DFT results

| Crystal | Space group | System | Theory | Remark | Result | lab value |
|---|---|---|---|---|---|---|
| LaZn₃As₃ | #62 | - | HSEsol | - | theoretical E_g^dir 0.55 eV; theoretical energy gap including spin-orbit interaction 0.34 eV; volumetric mass density 6.38 g/cm³; signed distance to the hull of all other phases (positive above) -42 meV/atom | - |
| Si₂Te₃ | #162 | - | Eliashberg theory (on r²SCAN's linear response, with PBEsol's spin-orbit correction) | - | λ × mean-squared phonon energy from r2SCAN (SOC correction included, if any) 173 meV²; r2SCAN logarithmically averaged phonon energy ħω_log, with the spin-orbit coupling correction if any 10.3 meV | - |
| Ruddlesden-Popper Ca₄Ti₃O₁₀ | - | - | r2SCAN meta-GGA | without LO-TO splitting | maximum zone-center phonon frequency (no LO-TO splitting) 808 1/cm | - |
| ZnIn₃SnP₅ | #21 | - | r2SCAN meta-GGA | - | bulk modulus 70 GPa | - |
| Se₈S | #5 | wavelength: 580, thickness: 500, diameter: 5, bias: 0, gap: HSE06, bands: semilocal | a photodiode's simulation (drift-diffusion, with HSE06's gap and AMSET on r²SCAN's bands) | - | quantum efficiency η at λ = 580 nm 99 %; saturation photocurrent per unit area 2938.1 A/cm² | - |
| delafossite LaCuO2 | R-3m | temperature: 300, mass of: Cu, mass: 16.0 | Boltzmann equation in the hybrid HSE06, with Cu's mass set to 16 | - | proportion of lattice thermal conductivity due to interband phonon tunnelling at 300 K (Boltzmann transport, HSE06, modified mass for one element) 1.06 %; proportion of heat-carrying phonon scattering due to 4-phonon interactions at 300 K (Peierls-Boltzmann equation, HSE06 hybrid functional, one element assigned a different mass) 11.6 %; MFP above which phonons carry half of the heat at 300 K (HSE06 Boltzmann transport, mass of one element altered) 186.5 nm; a-axis lattice thermal conductivity at 300 K (BTE, HSE06, atomic mass of one element modified) 14.18 W/(m·K); b-axis lattice thermal conductivity κ_lat at 300 K with mass substitution on one element (HSE06, phonon BTE) 14.18 W/(m·K); c-axis κ_L at 300 K (HSE06, phonon BTE, one element's mass modified) 23.02 W/(m·K) | - |
| YCBr | #12 | - | r²SCAN+D4 | - | ΔH_f -1.24 eV/atom | - |
| CoGaO3 | C2/m | - | r2SCAN meta-GGA | - | ΔH_f -1.65 eV/atom | - |
| MgCo₆Ge₆ | #189 | - | r2SCAN meta-GGA | - | magnetic moment 0.00 Bohr magnetons per atom | - |
| MgSi₃P₂ | #119 | - | GW (G₀W₀@r²SCAN) | - | theoretical bandgap 1.00 eV | - |
| LiB₃O₅ | #4 | - | r2SCAN meta-GGA | - | volume per atom 7.3 Å³ per atom | LiB3O5 (Pna21): volume = 8.98 Å³/atom (173 K, diffraction) |
| CoNi₄Be₈ | #10 | - | r2SCAN meta-GGA | - | ΔH_f -0.32 eV/atom | - |
| NaTlS | #62 | - | GGA-PBEsol | - | volume per atom 24.0 Å³ per atom | - |
| Y₄Ni₃HfO₁₄ | #166 | (112̄0) face, ISPIN = 1 | r²SCAN+U | - | surface formation energy 1.97 J/m2 | - |
| Zr₈Re | #148 | - | r2SCAN meta-GGA | - | minimum over directions of the r2SCAN phonon-limited resistivity ρ at 300 K 133.00 micro-ohm cm; resistivity ratio of the least conductive to the most conductive direction at the r2SCAN level 1.08; phonon-limited resistivity at 77 K from the Ziman formula (r2SCAN) 28.74 micro-ohm cm; temperature coefficient of resistivity (TCR) due to electron-phonon scattering at 300 K, calculated with r2SCAN 0.346 % per K; Drude momentum relaxation time at T = 300 K calculated with r²SCAN 3.4 fs; plasma energy ħω_p (r2SCAN) 3.21 eV | - |
| Rb₄Cu₆O₅ | #157 | - | r²SCAN+U | - | elastic shear modulus 8 GPa; E 20 GPa | - |